Simulation summary

Within LAK, pyrite-type platinum dibismuthide is found to have a mean atomic volume of 28.0 Å3/atom. Experimentally, PtBi2 (Pa-3) has a volume of 25.09 Å³/atom (diffraction). cubic titanium gold fluoride TiAuF6 in Fm-3m was studied in r2SCAN meta-GGA, where its mean atomic volume equals 17.3 Å3/atom. Within r²SCAN+D3(BJ), CTe2 in Cmce (at 0.5 GPa) is found to have a mean atomic volume of 32.2 Å3/atom. Within GGA-PBEsol, rhombohedral mercury beryllium sulfide Hg3Be2S5 in R3m (-3% uniaxial strain along [0001]) is found to have a mean atomic volume of 20.5 Å3/atom. Within rev-vdW-DF2, orthorhombic tin monoxide in Cmce (at 4 GPa) is found to have a mean atomic volume of 16.0 Å3/atom. As measured, SnO (P4/nmm) at ambient pressure has a volume of 18.13 Å³/atom (296 K, diffraction). Within r²SCAN+D3(BJ)-ATM, 4H-germanium carbide in P63mc (-4.5% uniaxial strain along [0001]) is found to have a mean atomic volume of 11.4 Å3/atom. orthorhombic intermetallic Co5Al6 in Immm (+1.6% uniaxial strain along [100]) was studied in r2SCAN meta-GGA, where its mean atomic volume equals 12.3 Å3/atom. Within MACE-MPA-0 (machine-learned potential), rhombohedral manganese(III) sulfide in R-3c (-1% biaxial strain in the (0001) plane) is found to have a mean atomic volume of 16.0 Å3/atom. tetragonal calcium titanium oxide Ca2TiO4 in I4/mmm was studied in HSE06 hybrid DFT, where its mean atomic volume equals 12.4 Å3/atom. rhombohedral ordered Cd0.625Hg0.375Se0.75Te0.25 in R3m was studied in GGA-PBEsol, where its mean atomic volume equals 29.8 Å3/atom. monoclinic C10H4Br4N2 in Cc (at 2 GPa) was studied in r²SCAN+D3(BJ)-ATM, where its mean atomic volume equals 13.5 Å3/atom. In the lab, C10H4Br4N2 (Cc) at ambient pressure shows a volume of 15.21 Å³/atom (110 K, diffraction). Within PET-OMAD-S (machine-learned potential), tetragonal intermetallic AgIn8 in I4/mmm (at 6 GPa) is found to have a mean atomic volume of 21.9 Å3/atom. Within r2SCAN meta-GGA, tetragonal calcium hafnium oxide Ca2HfO4 in I4/mmm is found to have a mean atomic volume of 14.1 Å3/atom. Within r2SCAN meta-GGA, rock-salt SrO in Fm-3m (+1% biaxial strain in the (110) plane) is found to have a mean atomic volume of 17.5 Å3/atom. In the lab, unstrained SrO (Fm-3m) shows a volume of 17.19 Å³/atom (298 K, diffraction). triclinic In12C2P3N in P1 (+2.4% biaxial strain in the (001) plane) was studied in GGA-PBEsol, where its mean atomic volume equals 20.6 Å3/atom. monoclinic C20H28F2O4 in P21/c was studied in r²SCAN+D3(BJ), where its mean atomic volume equals 8.3 Å3/atom. Within GGA-PBEsol, Zr3Sb in I-4 is found to have a mean atomic volume of 22.4 Å3/atom. rock-salt nickel(II) oxide was studied in r²SCAN+rVV10 (remark: doubtful), where its mean atomic volume equals 9.1 Å3/atom. As measured, it has a volume of 9.08 Å³/atom (diffraction). orthorhombic intermetallic BaSr2Ag4 in Immm was studied in HISS, where its mean atomic volume equals 32.4 Å3/atom. Within r²SCAN+D3(BJ)-ATM, monoclinic intermetallic Pd5Ag in C2/m (-2% biaxial strain in the (001) plane) is found to have a mean atomic volume of 14.8 Å3/atom. Within GGA-PBEsol, orthorhombic vanadium chromium silicide V2CrSi6 in C222 (+3% biaxial strain in the (100) plane) is found to have a mean atomic volume of 12.8 Å3/atom. Within MACE-MPA-0 (machine-learned potential), wolframite-type scandium tantalate is found to have a mean atomic volume of 12.0 Å3/atom. rhombohedral Al7PAs6 in R3m was studied in GFN1-xTB (tight binding), where its mean atomic volume equals 21.6 Å3/atom. Within SevenNet-l3i5 (machine-learned potential), Fe3Al in I4/mmm is found to have a mean atomic volume of 12.0 Å3/atom. triclinic C14H4S12 in P-1 (at 4 GPa) was studied in PET-OMat-S+D3(BJ) (machine-learned potential), where its mean atomic volume equals 12.5 Å3/atom. In experiments on C14H4S12 (P-1) at ambient pressure, the volume is 15.67 Å³/atom (292 K, diffraction). tetragonal cerium copper ruthenium silicide Ce2CuRuSi2 in P-4m2 (-0.75% biaxial strain in the (001) plane) was studied in GGA-PBEsol, where its mean atomic volume equals 18.3 Å3/atom. Within r2SCAN meta-GGA, trigonal FeCu3C6N6 in P-31m is found to have a mean atomic volume of 15.8 Å3/atom. In2Al4P3As3 in P3m1 was studied in GGA-PBEsol, where its mean atomic volume equals 23.3 Å3/atom. Within DFT-LDA, rhombohedral nickel boride NiB4 in R-3m (-0.8% biaxial strain in the (0001) plane) is found to have a mean atomic volume of 7.0 Å3/atom. Within r2SCAN meta-GGA, rhombohedral intermetallic CoAgAu5 in R3m (spins alternating (0001) planes) is found to have a mean atomic volume of 16.8 Å3/atom. Within HSE06 hybrid DFT, orthorhombic aluminum indium arsenide Al2InAs3 in Cmc21 (+1.5% uniaxial strain along [001]) is found to have a mean atomic volume of 24.8 Å3/atom. tetragonal intermetallic CrAu2 in I4/mmm was studied in GGA-PBEsol, where its mean atomic volume equals 16.2 Å3/atom.